Crystal  Space group  System  experiment  Theory  Remark  Result
MgHgSe2  #156  -  -  HSE06@PBE  -  theoretical widest gap near the Fermi level 1.289 eV; theoretical gap between filled and empty levels 1.289 eV
orthorhombic perovskite barium zirconium sulfide  -  Cl_S (4-fold site), 4.17% Cl substitution  undoped BaZrS3 (distorted perovskite, Pnma): band gap 1.81 eV (ceramic, 300 K, photoluminescence)  DFT-HSE06  -  theoretical widest gap near the Fermi level 1.137 eV; theoretical gap between filled and empty levels 0.000 eV; net spin moment of the cell 1 μB; largest spin moment on one atom 0.170 μB
Zn2SeS  #115  -  -  DFT-PBEsol  -  theoretical widest gap near the Fermi level 1.493 eV; theoretical gap between filled and empty levels 1.493 eV
Ge5SiN8  #6  Vac_Ge^{×} (site 1 of 5), supercell size: 28 atoms  -  DFT-r2SCAN  -  theoretical widest gap near the Fermi level 1.335 eV; theoretical gap between filled and empty levels 0.247 eV
Mg2GeSiO6  #146  -  -  HSE06@PBE  -  theoretical widest gap near the Fermi level 6.206 eV; theoretical gap between filled and empty levels 6.206 eV
strontium titanate  #123  ε_biaxial = +1%, strain plane (001)  unstrained SrTiO3 (cubic perovskite, Pm-3m): band gap 3.3 eV (indirect, approximate)  AM05  -  theoretical widest gap near the Fermi level 1.754 eV; theoretical gap between filled and empty levels 1.754 eV
Rb4MoS4  P-43m  neutral S-on-Mo antisite, 36-atom cell  -  DFT-HSE06  doubtful  theoretical widest gap near the Fermi level 0.967 eV
InGaAlAs3  #156  -  -  DFT-HSE06  -  theoretical widest gap near the Fermi level 1.028 eV; theoretical gap between filled and empty levels 1.028 eV
ZrSnS4  Pc  -  -  HSE06@PBE  -  theoretical widest gap near the Fermi level 1.144 eV; theoretical gap between filled and empty levels 1.144 eV
ZnO  P42/mnm  -  ZnO (hexagonal): band gap 3.3 eV (298 K, direct, approximate)  DFT-PBEsol  -  theoretical widest gap near the Fermi level 0.549 eV; theoretical gap between filled and empty levels 0.549 eV
alumina  #148  -  Al2O3 (α, R-3c): band gap 8.7 eV (single crystal)  DFT-PBEsol  -  theoretical widest gap near the Fermi level 5.950 eV; theoretical gap between filled and empty levels 5.950 eV
sodium ferrate(IV)  #2  Mg_Na (site 3 of 4), 12.5% Mg substitution  -  PBE0  doubtful  theoretical widest gap near the Fermi level 2.364 eV
kyawthuite (bismuth antimonate)  -  -  -  DFT-PBEsol  -  theoretical widest gap near the Fermi level 2.711 eV; theoretical gap between filled and empty levels 2.711 eV
rutile tin dioxide  #136  ε_biaxial = -0.8%, strain plane (001)  unstrained SnO2 (P42/mnm): band gap 3.54 eV  HSE06@PBE  -  theoretical widest gap near the Fermi level 2.813 eV; theoretical gap between filled and empty levels 2.813 eV
GeSi5N8  I-4  neutral Si vacancy (site 2 of 2), 56-atom cell  -  PBE0@PBE  -  theoretical widest gap near the Fermi level 3.213 eV; theoretical gap between filled and empty levels 2.223 eV; net spin moment of the cell 4 μB; largest spin moment on one atom 0.202 μB
GaAl3PSb2As  #6  Te_Sb (next to 4 Al), 1/8 substitution  -  SCAN  -  theoretical widest gap near the Fermi level 1.002 eV; theoretical gap between filled and empty levels 0.000 eV